Sr2SnS3F2 in Pnma | DFT (r2SCAN) | unit-cell edge length a: 5.965 angstrom | lattice constant b: 18.905 angstrom; vs observed: a = 5.936, b = 18.842, c = 5.949 Å (diffraction, on the paper's own axes)
cubic CaTiO3 | PBE+D3 | unit-cell edge length a: 3.856 angstrom; vs observed: a = 3.897 Å (cubic perovskite)
chromite (FeCr2O4) | r2SCAN+D4 | unit-cell edge length a: 8.326 angstrom; vs observed: a = 8.376 Å (spinel)
Cu2CoSnS4 in I-42m | HSE06+D3 (remark: D3 may have made this false) | spin magnetic moment of Co: 2.47 μB